DFT results

LAK run on WTe2, two-dimensional crystal finished: electron affinity = 3.6 eV
LDA run on Cd2YCP (P4mm) (remark: doubtful: it includes the strain energy of another functional's geometry) finished: formation energy = 0.0 eV per atom
PBEsol run on delta-MoN (P63mc) finished: volume = 10 Å³ per atom [experiment: volume = 10.01 Å³/atom (diffraction)]
PBE+D3(BJ) run on Al4TeSeS2 (P3m1), uniaxial [1-100] strain of +0.75% finished: volume = 24 Å³ per atom
PBEsol run on CuIn2Te4 (I-4), -1% (100) biaxial strain finished: lattice constant c = 11.90 Å, density = 6.251 g/cm³, mean distance to the nearest neighbour = 2.613 Å, shortest distance from In to its first shell of neighbours = 2.792 Å, longest distance from In to its first shell of neighbours = 2.807 Å, strain normal to the (100) plane = 1.219 %
HSE06@PBE run on LaLuAl2O6 (I-42m), uniaxial [001] strain of +1.2% finished: theoretical smallest direct gap = 5.511 eV
PET-OMAD-S (machine-learned potential) run on Na2Zn2SiSe (P4mm) finished: lowest optical phonon at the zone centre (negative if imaginary) = 34.73 cm⁻¹
r2SCAN run on YInSi2O7 (C2) finished: volume = 12 Å³ per atom